{"compound": "Ge3RhSr", "space_group": "I4mm", "system": "at 2.5 GPa", "method": "r2SCAN meta-GGA", "lattice constant a [Å]": 4.416, "lattice constant c [Å]": 10.05, "density [g/cm³]": 6.918, "mean distance to the nearest neighbour [Å]": 2.593, "shortest distance from Ge to its first shell of neighbours [Å]": 2.407, "longest distance from Ge to its first shell of neighbours [Å]": 2.705}
{"compound": "PdTl2F6", "space_group": "Fm-3m", "system": "-2.25% uniaxial strain along [110]", "method": "DFT (PBEsol)", "energy relative to the unstrained cell [meV/atom]": 0.551, "uniaxial stress, positive in tension [GPa]": -0.462}
{"compound": "thortveitite-type In2Ge2O7", "space_group": "C2/m", "system": "+1.5% biaxial strain in the (001) plane", "method": "r2SCAN meta-GGA", "energy relative to the unstrained cell [meV/atom]": 3.456, "mean in-plane stress, positive in tension [GPa]": 2.815}
{"compound": "CuAg", "space_group": "I41/amd", "method": "MACE-MPA-0 (machine-learned potential)", "energy of formation [eV per atom]": 0.11}
{"compound": "PbSe6TiZr", "space_group": "R3", "method": "r²SCAN+rVV10", "energy of formation [eV per atom]": -0.95}
{"compound": "Hf3S4Te2", "space_group": "C2/m", "method": "rVV10", "lowest optical phonon at the zone centre (negative if imaginary) [cm⁻¹]": 46.51}
{"compound": "wolframite-type magnesium tungstate", "system": "strained +3.38% in shear between [100] and [010]", "method": "DFT-LDA", "calculated band gap [eV]": 3.36, "experimental value": "unstrained MgWO4 (wolframite, monoclinic, P2/c): band gap 4.06 eV"}
{"compound": "Cd3HgMg2Te6", "space_group": "P3m1", "method": "PET-OMat-S (machine-learned potential)", "remark": "without LO-TO splitting", "top optical phonon [cm⁻¹]": 257}
{"compound": "BaCd2LaZn2", "space_group": "P-3m1", "method": "HSE06 hybrid DFT", "remark": "without LO-TO splitting", "top optical phonon [cm⁻¹]": 138}
{"compound": "ordered Sn0.0625Ge0.75Si0.1875", "space_group": "P3m1", "method": "GFN1-xTB (tight binding)", "elastic constant C44 [GPa]": 25.45, "Poisson's ratio (Hill average)": 0.306, "Vickers hardness (empirical estimate) [GPa]": 4.363, "longitudinal speed of sound in a polycrystal [km/s]": 4.749, "transverse speed of sound in a polycrystal [km/s]": 2.509, "elastic Debye temperature [K]": 288.3}
{"compound": "CdRhRuSn", "space_group": "F-43m", "method": "DFT-LDA", "density of states within about 0.2 eV of the Fermi level [states/eV per atom]": 0.361, "mean Fermi velocity [10⁵ m/s]": 6.423}
{"compound": "NaSTl", "space_group": "P4/nmm", "method": "r2SCAN meta-GGA", "volume [Å³ per atom]": 25.3}
{"compound": "Ba2Ga3Sn", "space_group": "Pmm2", "method": "N12", "volume [Å³ per atom]": 29.4}
{"compound": "CaCu3Ti2", "space_group": "P4/mmm", "method": "LDA+SOC", "density of states within about 0.2 eV of the Fermi level [states/eV per atom]": 1.257, "largest spin moment on one atom [μB]": 0.227, "largest orbital moment on one atom, in size [μB]": 0.002}
{"compound": "double perovskite Ba2NbO6Sc", "method": "DFT (PBEsol)", "bulk modulus [GPa]": 160}
{"compound": "Cd2Fe3Si", "space_group": "R-3m", "method": "DFT-LDA", "volume [Å³ per atom]": 13.3}